{"formula": "ScBN2", "sg": "Cm", "xc": "LDA", "cell volume per atom [Å3/atom]": 12.4}
{"formula": "Au2In3Sb", "sg": "R3m", "xc": "PET-OMat-S (machine-learned potential)", "cell volume per atom [Å3/atom]": 25.4}
{"formula": "TaWGe2Si2", "sg": "C2/m", "xc": "PET-MAD-S 1.6 (machine-learned potential)", "cell volume per atom [Å3/atom]": 14.7}
{"formula": "graphite (C)", "sg": "P6_3/mmc", "case": "ε_biax = +1% in the (0001) plane", "xc": "LDA", "cell volume per atom [Å3/atom]": 8.9, "experiment": "unstrained C (P63/mmc): volume 8.82 Å³/atom (diffraction)"}
{"formula": "WC3O8", "sg": "C2", "case": "under 4 GPa", "xc": "PBEsol", "cell volume per atom [Å3/atom]": 9.0}
{"formula": "tiemannite (HgSe)", "xc": "PBE", "cell volume per atom [Å3/atom]": 31.0, "experiment": "volume 27.98 Å³/atom (diffraction)"}
{"formula": "NaLiTaNbO6", "sg": "R3", "case": "ε_biax = -0.75% in the (0001) plane", "xc": "PBE", "cell volume per atom [Å3/atom]": 11.6}
{"formula": "In2Ga2PAs3", "sg": "Pm", "case": "ε_biax = -2.4% in the (001) plane", "xc": "PBEsol", "cell volume per atom [Å3/atom]": 23.8}